tetragonal Bi1 O1 Sb1 Sr4 in No. 107 by r2SCAN meta-GGA (remark: doubtful: two programs disagree under PBEsol) → mean electronic relative permittivity 7.594, long-wavelength refractive index (mean over directions) 2.756
orthorhombic MnSe (manganese monoselenide) in No. 36 by r2SCAN meta-GGA → net magnetic moment 0.0 μB per atom
wolframite-type scandium orthoniobate in No. 13, +1% biaxial strain in the (001) plane by r2SCAN meta-GGA → computed smallest direct gap 4.028 eV [experiment: unstrained ScNbO4 (monoclinic wolframite-type, P2/c): band gap = 4.8 eV (powder, UV-vis diffuse reflectance)]
trigonal Mo2 Pt1 S10 Sn2 in No. 164 by HSE06 hybrid DFT → computed band gap 0.0 eV
cubic Ag3 Pd1 in No. 221 by vdW-DF3-opt1 → computed band gap 0.0 eV
tetragonal Al3 Co2 in No. 139 by r2SCAN meta-GGA → formation energy -0.5 eV per atom
trigonal F6 Li2 Te1 in No. 162 by HSE06 hybrid DFT (remark: doubtful) → lowest optical phonon at the zone centre (negative if imaginary) -112.0 cm⁻¹
monoclinic Al1 Ga2 O6 Pd3 in No. 12 by r2SCAN meta-GGA → mean distance from Ga to its 6 nearest neighbours 1.969 Å, mean distance from Al to its 6 nearest neighbours 1.901 Å
orthorhombic Mg4 Sr1 in No. 69 by DFT (PBEsol) → density of states within about 0.4 eV of the Fermi level 0.631 states/eV per atom, highest zone-centre vibration of the computed cell 274.5 cm⁻¹
cubic Ag1 Ir1 Sc2 in No. 225 by DFT-LDA → density of states within about 0.2 eV of the Fermi level 0.616 states/eV per atom, mean Fermi velocity 4.732 10⁵ m/s
tetragonal Ag2 O5 Sc2 Se2 Sr3 in No. 139 by DFT (PBEsol) → volume 17 Å³ per atom
HfZrPtS6 in P3m1, +2.25% biaxial strain in the (0001) plane by rVV10 (remark: without LO-TO splitting) → highest zone-center phonon frequency 318 cm⁻¹
tetragonal Ag2 Hg1 O4 Si1 in No. 121 by DFT (PBEsol) → volume 14 Å³ per atom
hexagonal Hf3 N1 in No. 182 by r2SCAN meta-GGA → volume 17 Å³ per atom
monoclinic Bi2 Te5 in No. 12 by r2SCAN+D3(BJ) → volume 38 Å³ per atom
tetragonal Ag1 Nb8 in No. 139 by r2SCAN meta-GGA → lowest optical phonon at the zone centre (negative if imaginary) 105.1 cm⁻¹
ZnCN2 in R-3m by PET-MAD-S 1.6 (machine-learned potential) → bulk modulus 119 GPa
tetragonal Co2 Ge1 La1 Si1 in No. 107 by PBEsol+DMFT → largest lasting moment of a d shell in the paramagnet 0.225 μB, largest instantaneous moment of a d shell 1.416 μB, mass enhancement of the quasiparticles 1.323
W3Rh in Pm-3m, on the lattice of W3Ag by AM05 → density of states within about 0.2 eV of the Fermi level 0.994 states/eV per atom, mean Fermi velocity 5.774 10⁵ m/s
monoclinic In1 Na2 Sb1 Te4 in No. 10 by DFT (PBEsol) → bulk modulus 31 GPa
rhombohedral F6 Mn1 Rh1 in No. 148 by BLYP (remark: not the ground state) → density of states within about 0.2 eV of the Fermi level 0.620 states/eV per atom, spin polarisation near the Fermi level 100 %, largest spin moment on one atom 3.505 μB
triclinic Hg6 S2 Se1 Te3 in No. 1 by DFT (PBEsol) → formation energy -0.2 eV per atom
tetragonal Al5 Rh1 Ti1 in No. 123 by HSE06 hybrid DFT → bulk modulus 125 GPa
rhombohedral Bi1 Ca1 Cl1 Mg1 in No. 166 by vdW-DF3-opt1 → lowest optical phonon at the zone centre (negative if imaginary) 48.19 cm⁻¹